HfZr2TiO8 (P-42m, #111)
functional: GGA-PBE
cell parameter a: 5.101 Å
c-axis lattice parameter: 5.089 Å
ρ: 6.732 g/cc
average distance from each atom to its closest neighbor: 2.005 Å

WTiSi2 (Pmc21, #26), -0.75% uniaxial strain along [010]
functional: r²SCAN
cell parameter a: 3.919 Å
unit-cell parameter b: 4.794 Å
c-axis lattice parameter: 6.069 Å
ρ: 8.386 g/cc
average distance from each atom to its closest neighbor: 2.474 Å
shortest bond length from W to its first coordination sphere: 2.502 Å

NiCu2Zn (P4/mmm, #123), at 8 GPa
functional: GGA-PBE
cell parameter a: 3.547 Å
c-axis lattice parameter: 3.647 Å
ρ: 9.090 g/cc
average distance from each atom to its closest neighbor: 2.508 Å
shortest bond length from Ni to its first coordination sphere: 2.508 Å
first-shell Ni bond distance (max.): 2.544 Å
experiment: NiCu2Zn (P4/mmm) at ambient pressure: a = 3.635, c = 3.635 Å (diffraction)

CrB-type CaSi (Cmcm, #63), at 2 GPa
functional: GGA-PBEsol
cell parameter a: 4.422 Å
unit-cell parameter b: 10.54 Å
c-axis lattice parameter: 3.832 Å
ρ: 2.535 g/cc
average distance from each atom to its closest neighbor: 2.716 Å
shortest bond length from Si to its first coordination sphere: 2.413 Å
experiment: CaSi (Cmcm): a = 4.59, b = 10.795, c = 3.91 Å (diffraction, on the paper's own axes); CaSi (Cmcm) at ambient pressure: density 2.39 g/cm³

VPtNi (Pmmm), -3% biaxial strain in the (001) plane
functional: GGA-PBEsol
cell parameter a: 2.577 Å
unit-cell parameter b: 3.484 Å
c-axis lattice parameter: 8.185 Å
ρ: 13.78 g/cc
average distance from each atom to its closest neighbor: 2.517 Å
shortest bond length from Ni to its first coordination sphere: 2.443 Å

Hf3S4Se2 (P-3m1, #164)
functional: PBE+D3(BJ)
cell parameter a: 3.638 Å
c-axis lattice parameter: 17.59 Å
ρ: 6.767 g/cc
average distance from each atom to its closest neighbor: 2.565 Å
shortest bond length from Se to its first coordination sphere: 2.665 Å
first-shell Se bond distance (max.): 2.665 Å

Co3AgCuIn (P-6m2, #187), at 2.5 GPa
functional: GGA-PBEsol
cell parameter a: 4.251 Å
c-axis lattice parameter: 5.037 Å
ρ: 9.752 g/cc
average distance from each atom to its closest neighbor: 2.474 Å
mean first-shell distance at the Co site: 2.698 Å

RuMo3Si8 (Cmmm, #65), -1% uniaxial strain along [010]
functional: GGA-PBEsol
cell parameter a: 6.857 Å
unit-cell parameter b: 14.66 Å
c-axis lattice parameter: 3.548 Å
ρ: 5.714 g/cc
average distance from each atom to its closest neighbor: 2.482 Å
shortest bond length from Si to its first coordination sphere: 2.460 Å

Zr2NO (R-3m)
functional: GGA-PBEsol
cell parameter a: 3.217 Å
c-axis lattice parameter: 15.84 Å
ρ: 7.455 g/cc
average distance from each atom to its closest neighbor: 2.253 Å
shortest bond length from O to its first coordination sphere: 2.333 Å
first-shell O bond distance (max.): 2.333 Å

Ag5CoSi2O8 (C2, #5)
functional: PBE+U
cell parameter a: 7.634 Å
unit-cell parameter b: 8.582 Å
c-axis lattice parameter: 6.913 Å
β angle of the conventional unit cell: 90.30 °

In6Se7 (P21/m), -2.25% biaxial strain in the (100) plane
functional: GGA-PBEsol
cell parameter a: 9.582 Å
unit-cell parameter b: 3.978 Å
c-axis lattice parameter: 17.11 Å
ρ: 6.424 g/cc
average distance from each atom to its closest neighbor: 2.711 Å
shortest bond length from Se to its first coordination sphere: 2.651 Å
experiment: In6Se7 (P21/m): a = 9.433 Å (on the paper's own axes)

ordered Mg0.75Cd0.25S (P-43m, #215), -3% biaxial strain in the (111) plane
functional: GGA-PBEsol
cell parameter a: 5.629 Å
ρ: 2.925 g/cc
average distance from each atom to its closest neighbor: 2.424 Å
shortest bond length from Mg to its first coordination sphere: 2.413 Å
first-shell Mg bond distance (max.): 2.435 Å
perpendicular strain ε⊥ along the (111) normal: 2.582 %

BaHgO2 (R-3m), +2.4% uniaxial strain along [1-100]
functional: GGA-PBE
cell parameter a: 4.273 Å
c-axis lattice parameter: 19.52 Å
ρ: 6.065 g/cc
average distance from each atom to its closest neighbor: 2.185 Å
shortest bond length from Hg to its first coordination sphere: 1.998 Å
first-shell Hg bond distance (max.): 1.998 Å
experiment: unstrained BaHgO2 (R-3m): a = 4.099, c = 19.355 Å (powder, diffraction)

ordered Sn0.75Ge0.25O (C2/m, #12)
functional: rev-vdW-DF2
cell parameter a: 24.17 Å
unit-cell parameter b: 4.519 Å
c-axis lattice parameter: 5.231 Å
ρ: 5.845 g/cc
average distance from each atom to its closest neighbor: 2.078 Å
β angle of the conventional unit cell: 101.4 °

Sr2MnP2O9 (P21/m, #11)
functional: PBE+U
cell parameter a: 8.117 Å
unit-cell parameter b: 5.660 Å
c-axis lattice parameter: 8.905 Å
β angle of the conventional unit cell: 115.9 °

CoAu2InP7 (P21/m, #11)
functional: GGA-PBE
cell parameter a: 6.314 Å
unit-cell parameter b: 10.73 Å
c-axis lattice parameter: 6.345 Å
β angle of the conventional unit cell: 108.5 °

Zr2PtNi (Amm2, #38), -1.5% biaxial strain in the (001) plane
functional: GGA-PBEsol
cell parameter a: 4.074 Å
unit-cell parameter b: 3.319 Å
c-axis lattice parameter: 10.23 Å
ρ: 10.47 g/cc
average distance from each atom to its closest neighbor: 2.688 Å
shortest bond length from Ni to its first coordination sphere: 2.674 Å

Ba2PbSnO6 (P4/mmm), +1% uniaxial strain along [110]
functional: r²SCAN
cell parameter a: 5.986 Å
c-axis lattice parameter: 4.206 Å
ρ: 7.676 g/cc
average distance from each atom to its closest neighbor: 2.256 Å
shortest bond length from Sn to its first coordination sphere: 2.052 Å
first-shell Sn bond distance (max.): 2.103 Å

Ti6Co3Al7 (Pmm2, #25)
functional: GGA-PBE
cell parameter a: 3.785 Å
unit-cell parameter b: 3.985 Å
c-axis lattice parameter: 15.63 Å
ρ: 4.599 g/cc
average distance from each atom to its closest neighbor: 2.655 Å
shortest bond length from Co to its first coordination sphere: 2.538 Å

LaLuO3 (Pnma, #62), +3% uniaxial strain along [010]
functional: GGA-PBE
cell parameter a: 5.966 Å
unit-cell parameter b: 8.651 Å
c-axis lattice parameter: 5.774 Å
ρ: 8.065 g/cc
average distance from each atom to its closest neighbor: 2.248 Å
shortest bond length from Lu to its first coordination sphere: 2.190 Å

ordered NbS1.5Se0.5 (P3m1, #156), +2% biaxial strain in the (0001) plane
functional: PBE+D3(BJ)
cell parameter a: 3.397 Å
c-axis lattice parameter: 11.93 Å
ρ: 5.027 g/cc
average distance from each atom to its closest neighbor: 2.499 Å
shortest bond length from Nb to its first coordination sphere: 2.463 Å
first-shell Nb bond distance (max.): 2.610 Å

In4NP2As (Amm2), at 8 GPa
functional: GGA-PBEsol
cell parameter a: 3.871 Å
unit-cell parameter b: 7.892 Å
c-axis lattice parameter: 11.12 Å
ρ: 5.963 g/cc
average distance from each atom to its closest neighbor: 2.308 Å

CdZnSSe (P3m1, #156)
functional: GGA-PBE
cell parameter a: 4.089 Å
c-axis lattice parameter: 6.833 Å
ρ: 4.848 g/cc
average distance from each atom to its closest neighbor: 2.485 Å

MgZn2O3 (R3, #146), at 15 GPa
functional: GGA-PBEsol
cell parameter a: 5.492 Å
c-axis lattice parameter: 14.93 Å
ρ: 5.190 g/cc
average distance from each atom to its closest neighbor: 1.911 Å
shortest bond length from Mg to its first coordination sphere: 1.902 Å
first-shell Mg bond distance (max.): 1.925 Å

Ta2WReS8 (Pmm2)
functional: PBE+D3(BJ)
cell parameter a: 3.206 Å
unit-cell parameter b: 12.01 Å
c-axis lattice parameter: 5.560 Å
ρ: 7.664 g/cc
average distance from each atom to its closest neighbor: 2.412 Å
shortest bond length from Ta to its first coordination sphere: 2.438 Å

In3GaTe2Se2 (P3m1)
functional: r²SCAN+D3(BJ)
cell parameter a: 4.107 Å
c-axis lattice parameter: 34.38 Å
ρ: 5.470 g/cc
average distance from each atom to its closest neighbor: 2.677 Å
shortest bond length from In to its first coordination sphere: 2.602 Å
first-shell In bond distance (max.): 2.801 Å

Zr3N2O3 (Cmc21, #36), -2% biaxial strain in the (100) plane
functional: GGA-PBEsol
cell parameter a: 4.031 Å
unit-cell parameter b: 10.48 Å
c-axis lattice parameter: 10.52 Å
ρ: 5.228 g/cc
average distance from each atom to its closest neighbor: 2.062 Å
shortest bond length from O to its first coordination sphere: 2.022 Å

ordered WSe1.5S0.5 (Cm, #8)
functional: r²SCAN+D3(BJ)
cell parameter a: 11.32 Å
unit-cell parameter b: 6.532 Å
c-axis lattice parameter: 7.488 Å
ρ: 8.811 g/cc
average distance from each atom to its closest neighbor: 2.466 Å
β angle of the conventional unit cell: 119.9 °

TaWSe3Te (P3m1, #156), -1% uniaxial strain along [1-100]
functional: rev-vdW-DF2
cell parameter a: 3.404 Å
c-axis lattice parameter: 13.31 Å
ρ: 9.011 g/cc
average distance from each atom to its closest neighbor: 2.602 Å
shortest bond length from Se to its first coordination sphere: 2.562 Å
first-shell Se bond distance (max.): 2.581 Å

Al4HfTiO10 (Amm2, #38), +2.4% biaxial strain in the (001) plane
functional: r²SCAN
cell parameter a: 10.15 Å
unit-cell parameter b: 3.696 Å
c-axis lattice parameter: 9.290 Å
ρ: 4.710 g/cc
average distance from each atom to its closest neighbor: 1.874 Å
shortest bond length from O to its first coordination sphere: 1.799 Å

Rb3NbSe4 (I-42m, #121), at 1.5 GPa
functional: GGA-PBE
cell parameter a: 7.210 Å
c-axis lattice parameter: 13.13 Å
ρ: 3.236 g/cc
average distance from each atom to its closest neighbor: 2.737 Å
shortest bond length from Rb to its first coordination sphere: 3.253 Å
first-shell Rb bond distance (max.): 3.380 Å

pyrite-type PdSe2, +1.6% biaxial strain in the (111) plane
functional: GGA-PBE
cell parameter a: 6.298 Å
ρ: 7.033 g/cc
average distance from each atom to its closest neighbor: 2.500 Å
shortest bond length from Pd to its first coordination sphere: 2.617 Å
first-shell Pd bond distance (max.): 2.662 Å
perpendicular strain ε⊥ along the (111) normal: -1.801 %
experiment: unstrained PdSe2 (distorted pyrite-type orthorhombic, Pbca): density 6.77 g/cm³